Calculated properties

Q: What does HSE06 give for Mg$_{3}$Zn$_{3}$S$_{5}$Se (P1) (uniaxial strain ε = +2.4% along [100])?
A: The calculated smallest direct gap is 3.619 eV, the energy relative to the unstrained cell is 2.620 meV/atom and the uniaxial stress, positive in tension is 1.691 GPa.

Task: estimate the MACE-MPA-0 (machine-learned potential) result for Hf$_{3}$Co$_{2}$Pt$_{2}$Si$_{5}$ (Pmm2).
Answer: energy of formation -0.7 eV/atom

Q: What does SevenNet-0 (machine-learned potential) give for MgAl$_{2}$SnO$_{6}$ (P-3m1)?
A: The lowest optical phonon at the zone centre (negative if imaginary) is 36.39 cm⁻¹.

Q: What does G0W0+BSE give for PbSi$_{4}$O$_{9}$ (P-6c2)?
A: The binding energy of the lowest direct exciton is 0.912 eV and the refractive index at 589 nm with excitons is 1.879.

Task: estimate the PET-OMat-S (machine-learned potential) result for Fe$_{4}$Co$_{4}$SiGe$_{3}$ (Cc).
Answer: bulk modulus 155 GPa

Task: estimate the HSE06+D3(BJ) result for CdTe (P-3m1).
Answer: volume 32 Å³/atom
Experimentally, CdTe (F-43m) has a volume of 34.01 Å³/atom (diffraction).

Q: What does r²SCAN give for TlKS (Pnma)?
A: The hole mass (harmonic mean over directions) is 1.879 m_e, the shear modulus (Hill average) is 7.48 GPa, the Young's modulus (Hill average) is 19.48 GPa, the Poisson's ratio (Hill average) is 0.302 and the longitudinal speed of sound in a polycrystal is 2.296 km/s.

Q: What does rev-vdW-DF2 give for HfTa$_{2}$Te$_{6}$ (C2/m)?
A: The energy of formation is -0.5 eV/atom.

Q: What does mBEEF give for Cd$_{4}$HgS$_{4}$Te (Cm) ((001) plane strained biaxially by +0.8%)?
A: The calculated band gap is 0.7 eV.

Q: What does r²SCAN give for Au$_{5}$Sn (R32)?
A: The volume is 18 Å³/atom.
Experimentally, it has a volume of 17.88 Å³/atom (diffraction).

Task: estimate the HSE06 result for Ti2Ru2CoCuAl2 (I-4).
Answer: density of states within about 0.4 eV of the Fermi level 0.310 states/eV per atom

Task: estimate the BEEF-vdW result for Fe$_{2}$S$_{3}$N (C2/m) (C2/m site ordering, fraction of unlike pairs = 0%).
Answer: density of states within about 0.4 eV of the Fermi level 0.460 states/eV per atom, spin polarisation near the Fermi level -57.33 % and largest spin moment on one atom 1.451 μB

Q: What does LDA give for PbTi$_{2}$HfO$_{6}$ (Fm-3m) (8 GPa) (remark: doubtful)?
A: The net moment is 0.0 μB/atom.

Q: What does MS2 give for TaAgGa2 (P4/mmm) (on the lattice of TaCuGa2)?
A: The density of states within about 0.2 eV of the Fermi level is 0.229 states/eV per atom and the mean Fermi velocity is 7.601 10⁵ m/s.

Task: estimate the r²SCAN result for MgCd$_{2}$Y$_{3}$Au$_{2}$Ag (Amm2) (Amm2 site ordering, fraction of unlike pairs = 33%).
Answer: energy of formation -0.6 eV/atom

Q: What does r²SCAN give for V$_{3}$Ni$_{4}$ (I4/mmm)?
A: The energy of formation is -0.2 eV/atom.